Simulation summary

We ran MACE-MPA-0 (machine-learned potential) on BaMn2PbGe (space group Cmcm) (remark: not the ground state) and found that its enthalpy of formation is -0.11 eV atom⁻¹.
We ran DFT (r2SCAN) on SnPbO3 (space group R3) (remark: doubtful: the cell and its end members may not have kept one structure) and found that its alloy formation enthalpy from the R-3 parent compounds Pb2O3 and Sn2O3 is 1.424 meV atom⁻¹.
When HfW2C3 (space group No. 164) is calculated with SevenNet-l3i5 (machine-learned potential), the elastic tensor component C44 is 88.48 GPa, the Poisson's ratio (Voigt–Reuss–Hill average) is 0.378, the longitudinal sound velocity v_l (polycrystalline) is 5.499 km s⁻¹, the v_t (polycrystal) is 2.433 km s⁻¹ and the elastic-constant Debye temperature T_D is 366.5 K.
We ran DFT (PBEsol) on RhPdAg4 (space group Pmmm) (remark: without LO-TO splitting) and found that its highest optical phonon frequency at Γ is 201 cm-1.
As measured, unstrained MnPd (P4/mmm) has a volume of 14.84 Å³/atom (diffraction). When L10 MnPd (under uniaxial strain of +1% in the [001] direction) is calculated with DFT (r2SCAN), the atomic volume is 14.9 Å^3/atom.
When ZrSe2Cl2 (space group P-1) is calculated with r2SCAN+D3(BJ), the hole effective mass (harmonic mean over directions) is 2.298 m₀.
When HfPd2Cu (space group No. 123) is calculated with DFT (PBEsol), the electronic density of states near the Fermi level (within about 0.2 eV) is 0.898 states/eV per atom and the average electron speed at the Fermi level is 2.618 10⁵ m/s.
We ran hybrid DFT (HSE06) on Be2Zn3Se4Te (space group No. 160) (biaxially strained by -3% in the (11-20) plane) and found that its unit cell dimension a is 3.880 Å, its lattice parameter c is 47.01 Å, its density ρ is 5.213 g/cm3, its ⟨d_NN⟩ is 2.334 Å, its min. Be–1NN distance is 2.178 Å and its longest Be bond length in the first coordination shell is 2.417 Å.
We ran HSE12s on FeMn3B2 (space group Fmm2) (+1% biaxial strain in the (001) plane) and found that its electronic density of states near the Fermi level (within about 0.2 eV) is 0.273 states/eV per atom, its E_strain is 3.718 meV atom⁻¹ and its mean in-plane normal stress in the tension-positive convention is 7.014 GPa.
We ran r2SCAN+rVV10 on Cu2MnSiS3Te (space group Cm) (remark: not the ground state) and found that its enthalpy of formation is -0.60 eV atom⁻¹.
When In3N2As (space group No. 8) is calculated with PET-OMat-S (machine-learned potential), the atomic volume is 19.7 Å^3/atom.
We ran DFT (r2SCAN) on Cr3Si-type Nb3Pt and found that its electronic density of states near the Fermi level (within about 0.2 eV) is 1.264 states/eV per atom.
We ran BLYP on Ca2PtSn (space group P4/mmm) (remark: doubtful) and found that its electronic density of states near the Fermi level (within about 0.2 eV) is 0.331 states/eV per atom and its average electron speed at the Fermi level is 8.479 10⁵ m/s.
We ran rVV10 on HfSn2S4Se2 (space group Cm) (+2.4% biaxial strain in the (001) plane) (remark: without LO-TO splitting) and found that its highest optical phonon frequency at Γ is 293 cm-1.
When In2Ga2AlSb5 (space group No. 119) is calculated with r2SCAN+D4 (remark: doubtful: it includes the strain energy of another functional's geometry), the enthalpy of formation is -0.20 eV atom⁻¹.
When RbKNaTaSe4 (space group No. 82) is calculated with N12, the enthalpy of formation is -0.95 eV atom⁻¹.
When Zr2InN (space group R-3m) is calculated with HSE12s, the computed band gap is 0.00 eV.
When Mn2Co3Tl (space group No. 65) is calculated with rev-vdW-DF2, the electronic density of states near the Fermi level (within about 0.2 eV) is 1.009 states/eV per atom, the spin polarization around the Fermi energy is 7.22 % and the maximum site-projected spin moment is 3.074 μB.
We ran DFT (PBEsol) on Y2Ag2Te3Se (space group No. 8) and found that its hole effective mass (harmonic mean over directions) is 0.319 m₀, its Voigt–Reuss–Hill shear modulus is 23.61 GPa, its Hill-averaged Young's modulus is 60.95 GPa, its frequency of the highest optical mode at Γ in the computed cell is 186.7 cm-1, its alloy formation enthalpy from the P-421m parent compounds YAgSe2 and YAgTe2 is 5.787 meV atom⁻¹ and its Poisson's ratio (Voigt–Reuss–Hill average) is 0.290.
We ran DFT (PBEsol) on TiAu2 (space group I4/mmm) (+2.4% uniaxial strain along [100], other dimensions held) and found that its net magnetic moment μ is 0.09 μB/atom.
Experimentally, unstrained C (diamond, Fd-3m) has a refractive index of 2.42 (visible light). When C (carbon) (space group No. 227) (under +1.12% shear between [001] and [110]) is calculated with G0W0+BSE, the BSE refractive index at 589 nm is 2.459.
When CsCu2BiCl6 (space group R-3) (-3% uniaxial strain along [0001]) is calculated with DFT (r2SCAN) (remark: without LO-TO splitting), the highest optical phonon frequency at Γ is 273 cm-1.
We ran hybrid DFT (HSE06) on CaAuSi (space group No. 129) and found that its computed band gap is 0.00 eV.
We ran hybrid DFT (HSE06) on Mg2SSe (space group No. 166) (biaxially strained by +0.5% in the (0001) plane) and found that its computed band gap is 2.90 eV.